First-principles data

* C1 In1 Yb3 (space group Pm-3m), -0.5% uniaxial strain parallel to [111]: r²SCAN cell volume per atom 24.6 Å³ per atom
* Mn1 O6 Sc2 Ti1 (space group R3): r²SCAN cell volume per atom 11.3 Å³ per atom
* Hf2SnS5Se (space group P3m1), +1.5% biaxial strain in the (0001) plane: HSE06+D3 cell volume per atom 23.9 Å³ per atom
* Se1 Sn3 Te4 Zn2 (space group R3m): PET-MAD-S 1.6 (machine-learned potential) (remark: doubtful: it relaxed to a cell whose proportions differ from the given one's by over 8%) cell volume per atom 31.3 Å³ per atom
* La2 Li1 O6 Ru1 (space group C2/m), biaxial ε∥ = -2.4%, (001) plane: PBEsol cell volume per atom 11.5 Å³ per atom; vs lab value: unstrained La2 Li1 O6 Ru1 (P21/c): volume 12.20 Å³/atom (diffraction)
* Sb3Se4 (space group P63/m): r²SCAN cell volume per atom 28.5 Å³ per atom
* SnSc2Se2Te2 (space group P1): r²SCAN cell volume per atom 28.5 Å³ per atom
* Cd1 Pb2 Sn1 Te4 (space group R3m): PBEsol cell volume per atom 31.1 Å³ per atom
* LaCuCdAs2 (space group P3m1): r²SCAN cell volume per atom 23.3 Å³ per atom
* uranous-uranic oxide (space group Cmmm), biaxial ε∥ = +1.5%, (010) plane: CHGNet 0.3.0 (machine-learned potential) cell volume per atom 15.7 Å³ per atom; vs lab value: unstrained U3O8 (C222): volume 15.08 Å³/atom (diffraction)
* Ga1 Se4 V1 (space group P21212): PBEsol cell volume per atom 20.2 Å³ per atom
* As2 Ni4 P2 Pd1 Rh3 (space group Fmm2): SevenNet-l3i5 (machine-learned potential) cell volume per atom 12.9 Å³ per atom
* Ag1 Bi1 In2 Se2 (space group I-4m2): LDA cell volume per atom 30.2 Å³ per atom
* Ag2 Al2 Ni1 Rh1 Ti2 (space group F222): PBEsol cell volume per atom 14.9 Å³ per atom
* Mo2 Ta1 (space group Fd-3m): EAM (force field) cell volume per atom 17.3 Å³ per atom
* Al3 Ga1 N2 P2 (space group P3m1): LAK cell volume per atom 15.6 Å³ per atom